{"compound": "TaPd", "space_group": "P4/nmm, No. 129", "system": "-1.6% strain applied along the [100] axis", "method": "r²SCAN", "c [angstrom]": 6.086, "volumetric mass density [g/cm^3]": 14.59, "average nearest-neighbour interatomic distance [angstrom]": 2.691, "minimum first-shell distance around Ta [angstrom]": 2.691, "d_max from Ta to its first coordination shell [angstrom]": 3.322, "average strain perpendicular to the loading direction [%]": 0.689}
{"compound": "CaNiF6", "space_group": "R-3, No. 148", "method": "GGA-PBEsol", "c [angstrom]": 13.93, "volumetric mass density [g/cm^3]": 3.449, "average nearest-neighbour interatomic distance [angstrom]": 1.845}
{"compound": "AlB2-type tantalum diboride", "space_group": "P6/mmm, No. 191", "system": "(10-10) plane strained biaxially by +2.4%", "measured": "unstrained TaB2 (AlB2 type, P6/mmm): density = 12.6 g/cm³ (X-ray); unstrained TaB2 (P6/mmm): a = 3.06, c = 3.26 Å (diffraction)", "method": "r²SCAN", "c [angstrom]": 3.391, "volumetric mass density [g/cm^3]": 11.87, "average nearest-neighbour interatomic distance [angstrom]": 1.988, "minimum first-shell distance around Ta [angstrom]": 2.446, "d_max from Ta to its first coordination shell [angstrom]": 2.479, "out-of-plane strain normal to (10-10) [%]": -1.192}
{"compound": "NaClF", "space_group": "I4/mmm", "method": "HSE", "remark": "doubtful: two programs disagree under PBEsol", "c [angstrom]": 18.80}
{"compound": "PtNi4", "space_group": "I4/m", "system": "-3% uniaxial strain along [110]", "method": "r²SCAN", "c [angstrom]": 3.654, "volumetric mass density [g/cm^3]": 12.41, "average nearest-neighbour interatomic distance [angstrom]": 2.451, "minimum first-shell distance around Pt [angstrom]": 2.508, "d_max from Pt to its first coordination shell [angstrom]": 2.575, "average strain perpendicular to the loading direction [%]": 1.083}
{"compound": "Ca3N2 (calcium nitride)", "space_group": "P-3m1, No. 164", "system": "(10-10) plane strained biaxially by +2.4%", "measured": "unstrained Ca3N2 (γ, orthorhombic): density = 2.73 g/cm³ (theoretical density)", "method": "HSE", "c [angstrom]": 6.790, "volumetric mass density [g/cm^3]": 2.799, "average nearest-neighbour interatomic distance [angstrom]": 2.381, "minimum first-shell distance around Ca [angstrom]": 2.323, "d_max from Ca to its first coordination shell [angstrom]": 2.819, "out-of-plane strain normal to (10-10) [%]": -2.577}
{"compound": "B4 magnesium selenide", "system": "(10-10) plane strained biaxially by -1.5%", "measured": "unstrained MgSe (cubic): density = 4.2 g/cm³; unstrained MgSe (hexagonal, P63mc): a = 4.145, c = 6.723 Å", "method": "HSE", "c [angstrom]": 6.711, "volumetric mass density [g/cm^3]": 3.300, "average nearest-neighbour interatomic distance [angstrom]": 2.563, "minimum first-shell distance around Mg [angstrom]": 2.563, "d_max from Mg to its first coordination shell [angstrom]": 2.572, "out-of-plane strain normal to (10-10) [%]": 1.543}
{"compound": "CsYHgF6", "space_group": "P312, No. 149", "method": "r²SCAN", "remark": "doubtful: two programs disagree under PBEsol", "c [angstrom]": 6.179}
{"compound": "LaLuCo2Si2", "space_group": "Imma", "system": "+2.4% uniaxial strain along [100]", "method": "r²SCAN", "remark": "doubtful: two programs disagree under PBEsol", "c [angstrom]": 14.70, "average strain perpendicular to the loading direction [%]": -0.783}
{"compound": "rhombohedral aluminum carbide", "system": "(11-20) plane strained biaxially by -0.75%", "measured": "unstrained Al4C3 (R-3m): density = 2.99 g/cm³ (specific gravity); unstrained Al4C3 (rhombohedral, R-3m): a = 3.325, c = 24.94 Å", "method": "r²SCAN", "c [angstrom]": 24.74, "volumetric mass density [g/cm^3]": 3.022, "average nearest-neighbour interatomic distance [angstrom]": 1.950, "minimum first-shell distance around C [angstrom]": 1.903, "d_max from C to its first coordination shell [angstrom]": 2.166, "out-of-plane strain normal to (11-20) [%]": 0.383}
{"compound": "6H-silicon carbide", "system": "(10-10) plane strained biaxially by -1%", "measured": "unstrained SiC (hexagonal, P63mc): a = 3.073, c = 15.118 Å; unstrained SiC (α (6H), P63mc): density = 3.2 g/cm³", "method": "r²SCAN", "c [angstrom]": 14.96, "volumetric mass density [g/cm^3]": 3.277, "average nearest-neighbour interatomic distance [angstrom]": 1.873, "minimum first-shell distance around Si [angstrom]": 1.872, "d_max from Si to its first coordination shell [angstrom]": 1.883, "out-of-plane strain normal to (10-10) [%]": 0.320}
{"compound": "Ti2Rh", "space_group": "I4/mmm, No. 139", "system": "(100) plane strained biaxially by -1%", "measured": "unstrained Ti2Rh (MoSi2 type, I4/mmm): a = 3.078, c = 9.882 Å; unstrained Ti2Rh (phase not stated): density = 6.76 g/cm³", "method": "r²SCAN", "c [angstrom]": 9.708, "volumetric mass density [g/cm^3]": 7.323, "average nearest-neighbour interatomic distance [angstrom]": 2.666, "minimum first-shell distance around Rh [angstrom]": 2.666, "d_max from Rh to its first coordination shell [angstrom]": 2.666, "out-of-plane strain normal to (100) [%]": 0.777}
{"compound": "BeZn4S3Te2", "space_group": "R3m, No. 160", "system": "(10-10) plane strained biaxially by -1%", "method": "HSE", "c [angstrom]": 48.47, "volumetric mass density [g/cm^3]": 4.686, "average nearest-neighbour interatomic distance [angstrom]": 2.378, "minimum first-shell distance around Zn [angstrom]": 2.312, "d_max from Zn to its first coordination shell [angstrom]": 2.592, "out-of-plane strain normal to (10-10) [%]": 0.923}
{"compound": "TlO3Cl", "space_group": "R3m", "measured": "a = 6.092, c = 8.093 Å (R3m)", "method": "r²SCAN", "remark": "doubtful: two programs disagree under PBEsol", "c [angstrom]": 8.102}
{"compound": "Y3Ru2Au", "space_group": "P4/mmm, No. 123", "system": "+3% strain applied along the [100] axis", "method": "r²SCAN", "c [angstrom]": 10.27, "volumetric mass density [g/cm^3]": 8.817, "average nearest-neighbour interatomic distance [angstrom]": 2.967, "minimum first-shell distance around Y [angstrom]": 2.926, "d_max from Y to its first coordination shell [angstrom]": 3.542, "average strain perpendicular to the loading direction [%]": -0.952}
{"compound": "Ba2As", "space_group": "I4/mmm, No. 139", "system": "(100) plane strained biaxially by +1.5%", "measured": "unstrained Ba2As (I4/mmm): a = 5.13, c = 17.36 Å (diffraction)", "method": "GGA-PBEsol", "c [angstrom]": 18.07, "volumetric mass density [g/cm^3]": 5.303, "average nearest-neighbour interatomic distance [angstrom]": 3.357, "minimum first-shell distance around Ba [angstrom]": 3.324, "d_max from Ba to its first coordination shell [angstrom]": 3.609, "out-of-plane strain normal to (100) [%]": -0.693}